Calculations on Zr4Pd3Sn4 (P-43m) with r2SCAN meta-GGA yield a total magnetic moment per atom of 0.00 μB per atom. Calculations on HB2O2 (I-42d, No. 122) with GGA-PBE yield a total magnetic moment per atom of 0.00 μB per atom. With r2SCAN meta-GGA, we obtain for Cs2NaCeBr6 double perovskite a total magnetic moment per atom of 0.10 μB per atom. Calculations on Al2SnTe4 (I4, No. 79) with r²SCAN+rVV10 yield a total magnetic moment per atom of 0.00 μB per atom. With r2SCAN meta-GGA, we obtain for HfZr5 (Pmmm, No. 47) a total magnetic moment per atom of 0.00 μB per atom. Calculations on gamma′-tetranickel nitride with GGA-PBEsol yield a total magnetic moment per atom of 0.27 μB per atom. Calculations on double perovskite Ca2FeMoO6 with r²SCAN+U yield a total magnetic moment per atom of 0.00 μB per atom. Measurements on it find a net moment of 0.36 μB/atom (give or take 0.1, with Fe on 4% of the Mo sites, at 5 K, by SQUID magnetometry, on a polycrystal). With r2SCAN meta-GGA, we obtain for Cs2MgSn3O8 (R-3m, No. 166) a total magnetic moment per atom of 0.00 μB per atom. With r²SCAN+rVV10, we obtain for PbV2O5 (Pmmn, No. 59) a total magnetic moment per atom of 0.00 μB per atom. With r²SCAN+rVV10, we obtain for IrSCl (R3m, No. 160) a total magnetic moment per atom of 0.00 μB per atom. Calculations on Ba2Rh3In (P6_3/mmc, No. 194) with r2SCAN meta-GGA yield a total magnetic moment per atom of 0.00 μB per atom. With r2SCAN meta-GGA, we obtain for Sr3Pd2O7 (I4/mmm) a total magnetic moment per atom of 0.02 μB per atom. Calculations on Tl2MoSiF6 (Fm-3m, No. 225) with r²SCAN+U yield a total magnetic moment per atom of 0.00 μB per atom. Calculations on fluorite neptunium dioxide with r2SCAN meta-GGA yield a total magnetic moment per atom of 1.00 μB per atom. With r2SCAN meta-GGA, we obtain for UNiAs (P6_3/mmc, No. 194) a total magnetic moment per atom of 0.00 μB per atom. Calculations on NaBa2GdTe4 (I-42d, No. 122) with r²SCAN+rVV10 (remark: the magnetic order is undecided) yield a total magnetic moment per atom of 0.88 μB per atom. Calculations on Cs2MnS2 (Ibam, No. 72) with r2SCAN meta-GGA yield a total magnetic moment per atom of 0.00 μB per atom. With r2SCAN meta-GGA, we obtain for BCN (P3m1, No. 156) a total magnetic moment per atom of 0.00 μB per atom. Calculations on CsAgPtCl6 (F-43m, No. 216) with DFT-LDA yield a total magnetic moment per atom of 0.00 μB per atom. With r²SCAN+rVV10, we obtain for Li5CuAs2 (P-6m2, No. 187) a total magnetic moment per atom of 0.00 μB per atom. With r²SCAN+U, we obtain for LiAgCuMnO4 (Pm) (remark: the magnetic order is undecided) a total magnetic moment per atom of 0.25 μB per atom. Calculations on Cu2Si2S5 (P1, No. 1) with HSEsol yield a total magnetic moment per atom of 0.00 μB per atom. With r²SCAN+rVV10, we obtain for Ag2Pb2S3 (I213) a total magnetic moment per atom of 0.00 μB per atom. With HSE06 hybrid DFT, we obtain for Sm4Fe3TiO12 (P-1, No. 2) (remark: 4f moments left out) a total magnetic moment per atom of 0.20 μB per atom.